Computed values

BiSb3O8 in C2, +1% biaxial strain in the (001) plane
functional: PBEsol
remark: without LO-TO splitting
highest phonon wavenumber at q = 0 (without LO–TO splitting): 736 cm^-1

Ge<sub>3</sub>C in R-3m, (0001) biaxial strain, ε = +1.6%
functional: HSE06
DOS within ~0.2 eV of E<sub>F</sub>: 0.059 states/eV per atom
strain energy: 6.038 meV per atom
half-trace of the in-plane stress tensor (compression negative): 3.409 GPa

BaIrCuZn in R3m
functional: PBEsol
DOS within ~0.2 eV of E<sub>F</sub>: 0.494 states/eV per atom
average Fermi velocity: 4.513 10⁵ m/s
G<sub>VRH</sub>: 26.02 GPa
E<sub>Hill</sub>: 69.44 GPa
elastic modulus C<sub>11</sub>: 154.9 GPa
elastic modulus C<sub>12</sub>: 75.79 GPa

Sr4SbPBr2 in I-4m2, at p = 2 GPa
functional: PBEsol
average volume per atom: 30.8 Å^3/atom

beta-ZrSi in Cmcm
functional: WC
DOS within ~0.2 eV of E<sub>F</sub>: 0.292 states/eV per atom
average Fermi velocity: 4.865 10⁵ m/s

ordered Na<sub>0.5</sub>Li<sub>0.5</sub>O in P-6m2
functional: BEEF-vdW
lowest optical-branch frequency at the BZ center (negative for an imaginary mode): -174.7 cm^-1

B2 IrAl in Pm-3m, -2.25% uniaxial strain along [001]
functional: PET-OMat-S (machine-learned potential)
strain energy: 5.302 meV per atom
applied uniaxial stress (σ > 0 for tension): -6.102 GPa

Sr<sub>2</sub>GeSe<sub>4</sub> in P2<sub>1</sub>/m
functional: AM05
calculated smallest valence-to-conduction band gap at the same k-point: 1.200 eV
experiment: Sr2GeSe4 (Ama2): band gap = 2.0 eV (optical)

C40 CrSi<sub>2</sub>, (0001) biaxial strain, ε = -1%
functional: r2SCAN
a-axis lattice constant: 4.322 Å
unit cell dimension c: 6.346 Å
density: 5.250 g/cm^3
average nearest-neighbor distance: 2.455 Å
d<sub>min</sub>(Cr–first shell): 2.457 Å
maximum first-shell bond length around chromium: 2.499 Å
experiment: unstrained CrSi2 (C40, P6222): density = 4910 kg/m³, or 4.91 g/cm³; unstrained CrSi2 (γ hP9, P6222): a = 4.42 Å

PtNi<sub>2</sub>Al in I-4m2
functional: r2SCAN
remark: doubtful
average volume per atom: 12.4 Å^3/atom

Hf<sub>3</sub>ZrN in Pm-3m
functional: PET-OMAD-S (machine-learned potential)
K<sub>0</sub>: 136 GPa

LiO<sub>2</sub>Cl in Cmcm
functional: PBEsol
K<sub>0</sub>: 25 GPa